Calculated properties

Task: estimate the r2SCAN result for B₅P₂AsBi₂ (space group C2).
Answer: average volume per atom 15 Å3/atom

Task: estimate the SevenNet-0+D3(BJ) (machine-learned potential) result for Ag2AlInSeS3 (space group P1).
Answer: average volume per atom 23 Å3/atom

Task: estimate the TM result for MgNiPdAl (space group I4/mmm).
Answer: average volume per atom 14 Å3/atom

Task: estimate the HSE06 result for wolfram (W) (space group Pm3̄n).
Answer: average volume per atom 16 Å3/atom
Experiment gives it a volume of 16.42 Å³/atom (diffraction).

Task: estimate the vdW-DF-cx result for rhombohedral LaFeO3 (space group R-3c) (remark: doubtful).
Answer: average volume per atom 11 Å3/atom
Experiment gives LaFeO3 (Pnma) a volume of 12.11 Å³/atom (diffraction).

Task: estimate the optB88-vdW result for Ca3SeC3 (space group P-6m2).
Answer: average volume per atom 19 Å3/atom

Task: estimate the rVV10 result for 1T-niobium(IV) telluride.
Answer: average volume per atom 28 Å3/atom
Experimentally, NbTe2 (C2/m) has a volume of 26.20 Å³/atom (diffraction).

Task: estimate the r2SCAN result for NaLiCdO₂ (space group C2/m) (biaxial ε∥ = +2.25%, (001) plane).
Answer: average volume per atom 13 Å3/atom

Q: What does PET-MAD-S 1.6+D3(BJ) (machine-learned potential) give for TlAlSSe (space group Pm)?
A: The average volume per atom is 26 Å3/atom.

Task: estimate the PET-OMAD-S (machine-learned potential) result for corundum-type gallium sesquioxide (biaxial ε∥ = +2%, (101̄0) plane).
Answer: average volume per atom 10 Å3/atom
When unstrained Ga2O3 (C2/m) is measured, the volume is 10.44 Å³/atom (273 K, diffraction).

Q: What does LDA give for Sb₂Se₂ICl (space group C2/m)?
A: The average volume per atom is 29 Å3/atom.

Task: estimate the PBEsol result for gallium(III) antimonide (GaSb).
Answer: average volume per atom 29 Å3/atom

Task: estimate the PET-MAD-S 1.6 (machine-learned potential) result for HgZn₃SeTe₃ (space group Amm2).
Answer: average volume per atom 29 Å3/atom

Q: What does SevenNet-0+D3(BJ) (machine-learned potential) give for GaBrI2 (space group P-1) (at 4 GPa)?
A: The average volume per atom is 31 Å3/atom.

Task: estimate the r2SCAN result for AuCdAs (space group P3m1).
Answer: average volume per atom 21 Å3/atom

Q: What does r2SCAN give for Ru5Pt3 (space group P-6m2)?
A: The average volume per atom is 14 Å3/atom.